Simulation summary

Within HSE06, Ag2Se (space group Pnma) is found to have a calculated E$_{gap}$ of 0.2 eV. Experiment gives Ag2Se (P212121) a band gap of 0.2 eV (polycrystal). HgF (space group I4/mmm, No. 139) was studied in HSE06, where its calculated E$_{gap}$ equals 2.2 eV. Sr$_8$P$_5$I (space group I$\bar{4}$, No. 82) was studied in r2SCAN+rVV10, where its calculated E$_{gap}$ equals 2.0 eV. BeCdO$_2$ (space group I$\bar{4}$2d, No. 122) was studied in r²SCAN, where its calculated E$_{gap}$ equals 1.9 eV. Within r²SCAN, FeV (space group Fd$\bar{3}$m, No. 227) is found to have a calculated E$_{gap}$ of 0.0 eV. Within r2SCAN+rVV10, MgZn3S4 (space group P-43m) is found to have a calculated E$_{gap}$ of 2.9 eV. Experimentally, Zn0.75Mg0.25S (alloy, P63mc) has a band gap of 3.95 eV (film, 300 K, optical transmission). rhombohedral SnMgBi₂O₆ (space group R3) was studied in G0W0 with spin-orbit coupling, where its calculated E$_{gap}$ equals 4.1 eV. Within HSE06, Ta$_2$SrLiO$_6$F (space group Imma, No. 74) is found to have a calculated E$_{gap}$ of 5.3 eV. InLa$_2$N (space group Cmcm, No. 63) was studied in HSE06, where its calculated E$_{gap}$ equals 0.0 eV. pyrochlore Sn$_2$La$_2$O$_7$ was studied in HSE06, where its calculated E$_{gap}$ equals 4.5 eV. Measurements on it find a band gap of 4.3 eV (pyrochlore). Within HSE06, chalcopyrite CdSiAs$_2$ is found to have a calculated E$_{gap}$ of 1.4 eV. Experiment gives it a band gap of 1.52 eV. Within r2SCANh, Na$_2$Sb$_4$O$_7$ (space group C2/c, No. 15) is found to have a calculated E$_{gap}$ of 4.0 eV. AlInCu$_2$Se$_4$ (space group I$\bar{4}$, No. 82) was studied in HSE06, where its calculated E$_{gap}$ equals 1.5 eV. Bi4Ti3O12 (space group Pc) was studied in r2SCANh, where its calculated E$_{gap}$ equals 3.7 eV. In the lab, Bi4Ti3O12 (phase not stated) shows a band gap of 3.1 eV. Co$_5$O$_8$ (space group F$\bar{4}$3m, No. 216) was studied in r²SCAN, where its calculated E$_{gap}$ equals 0.0 eV. Within HSE06, ordered Ga$_{0.2}$Al$_{0.8}$Sb (space group Imm2, No. 44) is found to have a calculated E$_{gap}$ of 1.6 eV. In experiments on Ga0.2Al0.8Sb (alloy, F-43m), the band gap is 1.49 eV (300 K, cast ingot, p-type 8.6e17 to 2.8e18 cm-3, optical). PtSbSe (space group P2$_1$3, No. 198) was studied in r²SCAN, where its calculated E$_{gap}$ equals 0.0 eV. ZnKP (space group P6$_3$/mmc, No. 194) was studied in evGW0, where its calculated E$_{gap}$ equals 2.0 eV. BiTeO4 (space group Cc) was studied in an optimally tuned hybrid with spin-orbit coupling, where its calculated E$_{gap}$ equals 4.0 eV. Cd3BeTe4 (space group I-42m) was studied in HSE06, where its calculated E$_{gap}$ equals 2.1 eV. TiFe$_2$Si (space group Fm$\bar{3}$m, No. 225) was studied in DD-r2SCANH, where its calculated E$_{gap}$ equals 1.1 eV. In the lab, TiFe2Si (full Heusler L2_1, Fm-3m) shows a band gap of 0.4 eV (film, 300 K, optical absorption). Within HSE06, Ag2HgSiS4 (space group Pna21) is found to have a calculated E$_{gap}$ of 2.0 eV. In$_3$AgAs$_2$Te$_2$ (space group P$\bar{4}$m2, No. 115) was studied in r2SCAN+rVV10, where its calculated E$_{gap}$ equals 0.0 eV. Within QSGW, PdS (space group P42/mmc) is found to have a calculated E$_{gap}$ of 1.0 eV. Experimentally, PdS (P42/m) has an optical gap of 1.6 eV (at an unstated temperature). Zr3TiGe4O12 (space group Pm) was studied in r2SCANh, where its calculated E$_{gap}$ equals 3.6 eV. Within HSE06, Ga$_4$HgP$_4$Se (space group R3m, No. 160) is found to have a calculated E$_{gap}$ of 1.6 eV. Within r2SCAN+U, Na4Fe(As3O9)2·4H2O (space group P-1) is found to have a calculated E$_{gap}$ of 1.5 eV. Mg2AgAlPo4 (space group I-42m) was studied in HSE06, where its calculated E$_{gap}$ equals 1.2 eV. Within HSE06, SrTiTeO6 (space group P312) is found to have a calculated E$_{gap}$ of 4.4 eV. Ca3MnO4 (space group C2/m) was studied in HSE06, where its calculated E$_{gap}$ equals 4.4 eV. Within GGA-PBEsol, InCoSc$_2$ (space group P4/mmm, No. 123) is found to have a calculated E$_{gap}$ of 0.0 eV. rhodochrosite (MnCO₃) was studied in HSE06, where its calculated E$_{gap}$ equals 5.4 eV.